Compound	Space group	Case	experimental value	Theory	V/N [Å^3/atom]
Ca3PdGa3Ge2	P-62m	+1% (0001) biaxial strain	-	PET-OMAD-S (machine-learned potential)	20.1
Sn4ZnSe2Te3	R3m	-	-	PBEsol	27.4
Mg6Te5Se	C2/m	-	-	PBEsol	24.8
tetragonal CHN	I4mm	at 1 GPa	-	optB86b-vdW	11.5
CaGeS2	Fd-3m	-	-	vdW-DF3-opt2	21.5
NaAuC2	P4/mmm	+1% (001) biaxial strain	-	SCAN+rVV10	17.8
Pb5CdSeTe5	P3m1	-2.4% (0001) biaxial strain	-	GFN1-xTB (tight binding)	28.9
Ca3Al2S5Se	R3	-	-	r2SCAN	25.2
VSnO4	Pmc2_1	-	-	PBEsol	12.2
dicobalt boride	I4/mcm	ε_[110] = +0.5%, uniaxial	unstrained Co2B (I4/mcm): volume 8.85 Å³/atom (diffraction)	PBEsol	8.4
Kr	Fm-3m	at 4.5 GPa	-	MACE-MPA-0+D3(BJ) (machine-learned potential)	25.8
MgCd2Zn3S6	P3m1	ordering with P3m1 symmetry, 7% of pairs unlike	-	HSE06	22.1